Calculated properties

At the PET-MAD-S 1.6 (machine-learned potential) level, AgTlSe2 (space group R-3m) shows an atomic volume of 23.4 Å³/atom. Experimentally, AgTlSe2 (P-31m) has a volume of 28.01 Å³/atom (diffraction).

According to BEEF-vdW, SnSi5 (space group I-4m2) has an atomic volume of 22.7 Å³/atom.

At the TM level, wolfram (-0.5% uniaxial strain parallel to [111]) shows an atomic volume of 15.8 Å³/atom. Experiment gives unstrained W (Im-3m) a volume of 15.85 Å³/atom (diffraction).

At the MACE-MPA-0 (machine-learned potential) level, AsGaSZn (space group R3m, #160) (+1.5% isotropic strain within the (0001) plane) shows an atomic volume of 22.6 Å³/atom.

At the MACE-MPA-0 (machine-learned potential) level, CdRh2In (space group Fm-3m) shows an atomic volume of 16.9 Å³/atom.

At the r2SCAN level, W<sub>3</sub>Mo<sub>6</sub>Mn<sub>2</sub>Cr intermetallic (space group Imm2, #44) shows an atomic volume of 14.5 Å³/atom.

According to SevenNet-l3i5 (machine-learned potential), HfInTe2 (space group R-3m) has an atomic volume of 33.5 Å³/atom.

According to N12, O<sub>6</sub>P<sub>2</sub>Pd (space group Pmna, #53) has an atomic volume of 14.4 Å³/atom. As measured, it has a volume of 13.41 Å³/atom (diffraction).

At the HSE06 level, LaAu<sub>5</sub> intermetallic (space group P4/mmm, #123) shows an atomic volume of 20.6 Å³/atom.

According to vdW-DF-cx, Y2RuAl (space group P4/mmm) has an atomic volume of 21.2 Å³/atom.

At the r2SCAN level, ScIn2GaN4 (space group R3m) shows an atomic volume of 11.6 Å³/atom.

At the PET-OMat-S (machine-learned potential) level, Al<sub>3</sub>As<sub>4</sub>Ga<sub>5</sub>Sb<sub>4</sub> (space group Amm2, #38) (+1.5% uniaxial strain parallel to [100]) shows an atomic volume of 27.0 Å³/atom.